Computed values

When the (100) ordered In<sub>0.5</sub>Ga<sub>0.5</sub>Sb surface (space group No. 31) (4.5 Å film) is calculated with DFT-PBEsol, the surface energy σ is 0.41 J/m2. We ran DFT-PBE on a Zr atom occupying a Hf lattice site in HfPtSe<sub>3</sub>Te (space group No. 156) (1 in 4) (remark: doubtful: it includes the strain energy of another functional's geometry) and found that its ΔE<sub>sub</sub> is 0.01 eV. We ran DFT (LDA) on Si<sub>2</sub>GeO<sub>6</sub> (space group No. 21) and found that its average distance between Ge and its 4 nearest neighbours is 1.720 angstrom. Experimentally, CaSO4 (Cmcm) has a volume of 12.73 Å³/atom (diffraction). We ran DFT-r2SCAN on insoluble anhydrite (CaSO<sub>4</sub>) and found that its volume is 12.7 Å^3/atom. We ran DFT-r2SCAN on the (111) Ca<sub>2</sub>OsH<sub>6</sub> surface (space group No. 225) (8.3 Å film) and found that its electron affinity is 0.84 eV. We ran SCAN on HfZrS4 (space group I-4m2) (remark: doubtful: it includes the strain energy of another functional's geometry) and found that its formation energy per atom is -1.69 eV/atom. When a neutral interstitial Cu atom in ZnAlInSe<sub>4</sub> (space group No. 82) (35-atom cell) is calculated with DFT-r2SCAN, the maximum displacement of a host atom from its unrelaxed position is 0.093 angstrom. We ran DFT-PBEsol on the (001) Cr<sub>2</sub>TiS<sub>4</sub> surface (space group No. 12) (10.6 Å film) and found that its surface energy σ is 0.40 J/m2. We ran DFT-PBEsol on Ca<sub>2</sub>HgSn (space group No. 139) and found that its volume is 26.9 Å^3/atom. When the (010) Sc<sub>2</sub>S<sub>3</sub> surface (space group No. 12) (5.5 Å film) is calculated with r2SCAN+rVV10, the IP is 5.53 eV. We ran PBEsol+D3(BJ) on a sheet of Ge2CO2 (space group I-4m2) (1 layer) and found that its m<sub>e</sub>* is 0.33 mₑ. When ScInAlN<sub>3</sub> (space group No. 156) is calculated with HSE03, the calculated direct band gap is 3.324 eV.